DFT results

compound, space group, case, functional, remark, result, observed
L12 PdCu3, No. 221, uniaxially strained by +0.75% along [110], r2SCAN+rVV10, -, calculated bandgap energy 0.00 eV, "unstrained PdCu3 (Fm-3m): band gap = 0 eV (a metal, no gap)"
tetragonal Ba2MnTeO6, No. 123, "P4/mmm-type order, 67% pairs of dissimilar atoms", DFT (PBEsol), -, atomic volume 13.5 Å³ per atom, "Ba2MnTeO6 (Fm-3m): volume = 13.84 Å³/atom (100 K, diffraction)"
Ba2MgZnAs4, I-4m2, -, r2SCAN meta-GGA, -, a 4.168 Å; c-axis length 23.80 Å; theoretical density 5.333 g/cm³; average nearest-neighbour interatomic distance 2.878 Å, -
monoclinic La5P4Sb, No. 12, "biaxial ε∥ = -0.5%, (001) plane", PET-OMat-S (machine-learned potential), -, strain energy 0.591 meV/atom; average in-plane stress (tensile positive) -0.648 GPa, -
orthorhombic Ba2ScBiSn2O9, No. 65, -, r2SCAN meta-GGA, -, ΔEf -2.44 eV per atom, -
monoclinic Na6H2ClF3, No. 8, -, HSE06 hybrid DFT, -, calculated bandgap energy 4.73 eV, -
orthorhombic Mg3Pt3Ga2, No. 71, -, DFT-LDA, doubtful: it includes the strain energy of another functional's geometry, ΔEf -0.67 eV per atom, -
monoclinic C6H6IP, No. 11, -, HSE06+D3, -, average P-site bond length (2 nearest neighbors) 1.719 Å, -
MgZn5Se2Te4, P3m1, -, DFT (PBEsol), -, calculated bandgap energy 0.72 eV, -
orthorhombic AuCu2GeTe4, No. 39, -, DFT (PBEsol), -, "near-Fermi-level density of states (DOS, window half-width ≈ 0.4 eV) 0.404 states/eV per atom; energy relative to the I-42m ordering 5.529 meV/atom", -
Mn14FeSn, Amm2, -, SevenNet-0 (machine-learned potential), -, ΔEf 0.11 eV per atom, -
tetragonal Cs2HAuI6, No. 139, -, HSE12, -, "calculated direct gap Eg,dir 1.943 eV", -
trigonal CoAu2CuIn2, No. 156, -, OFR2, -, calculated bandgap energy 0.00 eV, -
cubic SrMnIn3, No. 221, -, r2SCAN meta-GGA, -, calculated bandgap energy 0.00 eV, -
monoclinic C6Br6, No. 14, "biaxial ε∥ = +1.5%, (100) plane", N12, -, conduction-band effective mass 0.66 m_0, -
trigonal Cd5ZnS4Te2, No. 156, -, GAM, -, atomic volume 29.5 Å³ per atom, -
chalcopyrite CuGaS2, -, "biaxial ε∥ = -2.4%, (110) plane", DFT (PBEsol), -, atomic volume 17.7 Å³ per atom, unstrained CuGaS2 (I-42d): volume = 18.72 Å³/atom (diffraction)
tetragonal CaLaSe2, No. 123, "biaxial ε∥ = +1.5%, (001) plane", PET-MAD-S 1.6 (machine-learned potential), -, strain energy 6.168 meV/atom; average in-plane stress (tensile positive) 2.303 GPa, -
tetragonal Ni6AlS2, No. 107, -, PET-OMat-S (machine-learned potential), without LO-TO splitting, highest optical phonon frequency at Γ 439 cm^-1, -
tetragonal AgCuAl2S4, No. 121, P = 5 GPa, HSE06 hybrid DFT, -, calculated bandgap energy 2.88 eV, -
hexagonal SiHBr3, No. 173, P = 2 GPa, HSE06+D3, -, atomic volume 25.9 Å³ per atom, -
CoNi2InSb, P3m1, -, DFT (PBEsol), without LO-TO splitting, highest optical phonon frequency at Γ 299 cm^-1, -
YZnSbO, P4/nmm, -, WC, doubtful: it includes the strain energy of another functional's geometry, ΔEf -1.74 eV per atom, -
cubic BeZn3Se4, No. 215, +3% axial strain along [001] at fixed cross-section, DFT-LDA, -, conduction-band effective mass 0.11 m_0, -